r2SCAN+rVV10 run on HfTeSe (space group P3m1, trigonal) finished: shear modulus of elasticity = 22.1 GPa, E-modulus = 53.5 GPa, Poisson coefficient = 0.21, density = 7.60 g/cm³, bulk modulus B = 26.9 GPa, A^U = 2.5
r²SCAN run on Ba2Zn(PO4)2 (space group C2/m, monoclinic) finished: shear modulus of elasticity = 23.2 GPa, E-modulus = 62.5 GPa, Poisson coefficient = 0.34, density = 4.18 g/cm³, bulk modulus B = 65.1 GPa, A^U = 2.7
r²SCAN run on Sr2MgCu3Sb4 (space group P-4m2, tetragonal) finished: shear modulus of elasticity = 29.6 GPa, E-modulus = 76.4 GPa, Poisson coefficient = 0.29, density = 6.12 g/cm³, bulk modulus B = 60.6 GPa, A^U = 0.22
r2SCAN+rVV10 run on Hg5I2 (space group C2/m, monoclinic) finished: shear modulus of elasticity = 9.9 GPa, E-modulus = 25.9 GPa, Poisson coefficient = 0.31, density = 9.55 g/cm³, bulk modulus B = 21.0 GPa, A^U = 1.0
r²SCAN run on Si3As4 (space group P-43m, cubic) finished: shear modulus of elasticity = 46.4 GPa, E-modulus = 113 GPa, Poisson coefficient = 0.21, density = 4.22 g/cm³, bulk modulus B = 65.8 GPa, A^U = 0.36
r²SCAN run on simple hexagonal tin finished: shear modulus of elasticity = 25.8 GPa, E-modulus = 66.8 GPa, Poisson coefficient = 0.29, density = 7.16 g/cm³, bulk modulus B = 54.0 GPa, A^U = 2.1; vs experimental value: Sn (I41/amd): shear modulus 17.2 GPa, Poisson's ratio 0.36; Sn (beta-Sn, body-centred tetragonal, I41/amd): bulk modulus 54.7 GPa (300 K, room-temperature compression); Sn (white tin (β, body-centred tetragonal), I41/amd): density 7.3 g/cm³; Sn (β (tetragonal), I41/amd): Young's modulus 44 GPa
r2SCAN+rVV10 run on InSbSe (space group Cm) finished: shear modulus of elasticity = 11.5 GPa, E-modulus = 29.3 GPa, Poisson coefficient = 0.27, density = 5.21 g/cm³, bulk modulus B = 20.0 GPa, A^U = 1.6
r²SCAN run on Sr4RhNbO8 (space group Cmmm, orthorhombic) finished: shear modulus of elasticity = 75.2 GPa, E-modulus = 191 GPa, Poisson coefficient = 0.27, density = 5.69 g/cm³, bulk modulus B = 141 GPa, A^U = 0.43
r2SCAN+rVV10 run on K2CdSb(SH)S3 (space group P-1) finished: shear modulus of elasticity = 11.1 GPa, E-modulus = 28.8 GPa, Poisson coefficient = 0.29, density = 3.20 g/cm³, bulk modulus B = 22.7 GPa, A^U = 0.58
r²SCAN run on Cu3Al14S24 (space group Cm, monoclinic) finished: shear modulus of elasticity = 42.7 GPa, E-modulus = 111 GPa, Poisson coefficient = 0.29, density = 3.02 g/cm³, bulk modulus B = 89.7 GPa, A^U = 0.64
r²SCAN run on Mn4AlGe (space group Pmc21) finished: shear modulus of elasticity = 60.9 GPa, E-modulus = 146 GPa, Poisson coefficient = 0.20, density = 6.24 g/cm³, bulk modulus B = 80.8 GPa, A^U = 0.55
r²SCAN run on FeCo2 (space group P-3m1, trigonal) finished: shear modulus of elasticity = 99.9 GPa, E-modulus = 257 GPa, Poisson coefficient = 0.29, density = 8.55 g/cm³, bulk modulus B = 200 GPa, A^U = 0.87